monoclinic TlHS in P2_1 | a calculation of effective masses (r2SCAN on HSE06+D3's structure, without spin-orbit coupling) | mean hole effective mass mh* 0.39 m_0 | DOS effective mass of electrons mde 0.81 m_0 | electron effective mass in the lightest direction 0.31 m_0 | heaviest principal electron mass 0.95 m_0 | energy separation to the next conduction band at the CBM 0.79 eV | valence-band DOS effective mass 0.61 m_0
HTeO2Cl in P212121 | r2SCAN+D4 | calculated density 4.09 g/cm³ | signed distance to the hull of all other phases (positive above) 17 meV/atom
Ti3InH in Pm-3m | r2SCAN | ΔHf -0.3 eV atom⁻¹
tetragonal LiOsP in P4/nmm | r2SCAN | atomic volume 15 Å³/atom
orthorhombic PbZrS3 in Pnma | r2SCAN (remark: without LO-TO splitting) | maximum zone-center phonon frequency (no LO-TO splitting) 399 cm-1
hexagonal ThB2 in P6/mmm | r2SCAN | ΔHf -0.5 eV atom⁻¹
α-CaSiN2 | r2SCAN | computed band-gap energy 4.0 eV; vs experiment: optical gap = 4.5 eV (at an unstated temperature, by diffuse reflectance)
cubic YPtSb in F-43m | r2SCAN, of the electrons alone, at long wavelengths | index of refraction (n) 4.230 | double refraction 0.000
monoclinic GaNbO4 in C2/m | HSE06 | computed smallest direct band-gap energy Eg,dir 5.42 eV
CsNaZrTe3 in Cmcm | r2SCAN | atomic volume 36 Å³/atom
cubic Si3As2O9 in I-43m | r2SCAN+rVV10 | ΔHf -2.4 eV atom⁻¹
cubic perovskite CsPbF3 | HSE06 | computed band-gap energy 3.8 eV
monoclinic AgHgNO3 in Cm | HSE06+D3 | computed smallest direct band-gap energy Eg,dir 1.88 eV | calculated density 6.62 g/cm³ | signed distance to the hull of all other phases (positive above) 120 meV/atom
orthorhombic LiBiO2 in Ibam | r2SCAN+D4 | atomic volume 14 Å³/atom; vs experiment: volume = 14.51 Å³/atom (diffraction)
hexagonal NaMgN in P-6m2 | r2SCAN+rVV10 | atomic volume 15 Å³/atom
orthorhombic Na2Si2O5 in Ccc2 | r2SCAN+rVV10 | atomic volume 14 Å³/atom; vs experiment: Na2Si2O5 (P21/c): volume = 13.64 Å³/atom (diffraction)
trigonal Zr8Nb2Sb7 in P-31m | PBEsol, from the Fermi surface | mean free-carrier plasma frequency ωpl 2.20 eV
rhombohedral GeS in R3m | r2SCAN | optical permittivity ε_opt 6.32 | minimum optical vibrational frequency 245 cm-1 | max. Gamma-point phonon frequency (incl. LO/TO splitting) 387 cm-1 | maximum principal refractive index n_max 2.73 | mean Born dynamical charge on Ge 1.81 e; vs experiment: GeS (Pnma): electronic permittivity = 14.8 (along c)
rhombohedral Ca2PdTe in R-3m | r2SCAN+rVV10 | low-frequency dielectric constant 19
rhombohedral perovskite BiAlO3 | the Wannier-Mott model (on r2SCAN's masses and permittivity) | exciton binding energy in the hydrogenic Wannier model 0.171 eV | exciton Bohr radius (Wannier-Mott model) 7.4 Å
tetragonal ThGeS in I4/mmm | phonons alone in PBEsol, at 300 K | electron MFP at room temperature 12.3 nm
trigonal RbScW2O8 in P-3m1 | HSE06 | atomic volume 19 Å³/atom
cubic Y3CSb in Pm-3m | r2SCAN | ΔHf -0.8 eV atom⁻¹
cubic K2SnH6 in Fm-3m | r2SCAN+rVV10 | calculated density 2.51 g/cm³ | signed distance to the hull of all other phases (positive above) 97 meV/atom | atomisation energy per atom 2.21 eV atom⁻¹
K2Pd2In in P21/m | r2SCAN | calculated density 3.53 g/cm³ | signed distance to the hull of all other phases (positive above) 49 meV/atom | atomisation energy per atom 2.75 eV atom⁻¹ | D(EF) 0.47 per eV per atom
rhombohedral KPb2SbTe4 in R3m | r2SCAN+rVV10 | total magnetic moment per atom 0.0 Bohr magnetons per atom
rhombohedral NaNbMoO6 in R3 | r2SCAN | low-frequency dielectric constant 28
tetragonal InBi in P4/nmm | r2SCAN+rVV10 | calculated density 9.29 g/cm³ | signed distance to the hull of all other phases (positive above) 135 meV/atom | atomisation energy per atom 2.50 eV atom⁻¹ | D(EF) 0.42 per eV per atom
KLiBi2O4 in C2 | rev-vdW-DF2 | atomic volume 18 Å³/atom
rhombohedral NaAcS2 in R-3m | r2SCAN | me* 0.61 m_0
monoclinic RbAuBr3 in C2/m | an independent-particle absorption spectrum (r2SCAN+rVV10, shifted to HSE06's gap) | computed optical absorption edge minus bandgap 0.09 eV
rhombohedral La2P in R-3m | r2SCAN+rVV10 | total magnetic moment per atom 0.2 Bohr magnetons per atom